DFT results

| compound | symmetry | system | functional | remark | result | measured |
|---|---|---|---|---|---|---|
| tausonite (STO) | - | - | SevenNet-l3i5 (machine-learned potential) | - | Hill shear modulus 99.72 GPa; VRH-averaged elastic modulus E 249.1 GPa; C11 300.5 GPa; C12 97.94 GPa; C44 98.69 GPa; Voigt-Reuss-Hill Poisson ratio ν_VRH 0.249 | shear modulus = 116.78 GPa (perovskite, cubic, 298 K, Hill average of single-crystal constants, ultrasonic pulse), Young's modulus = 285 GPa, C11 = 317.6 GPa (cubic perovskite, single crystal, 295 K), C12 = 103 GPa (cubic perovskite), C44 = 123 GPa (cubic, single crystal), Poisson's ratio = 0.226 (perovskite, cubic, 298 K, Hill average of single-crystal constants, ultrasonic pulse) |
| nickel phosphorus trisulfide (NiPS3) | - | sheet, strained +4.5% along both in-plane axes | optB88-vdW | doubtful; without LO-TO splitting | highest optical phonon frequency at Γ 496 cm-1 | - |
| InScN2 | P3m1, No. 156 | constrained to the InAlN2 lattice | DFT (PBEsol) | - | lowest ω_opt(Γ) (< 0 if imaginary) 79.75 cm-1; mean high-frequency relative permittivity 6.497 | - |
| stishovite (SiO2) | P42/mnm | +1.2% uniaxial strain along [110] | DFT (PBE) | - | lowest ω_opt(Γ) (< 0 if imaginary) 224.8 cm-1; mean high-frequency relative permittivity 3.476 | unstrained SiO2 (phase not stated): electronic permittivity = 2.3 (square of refractive index) |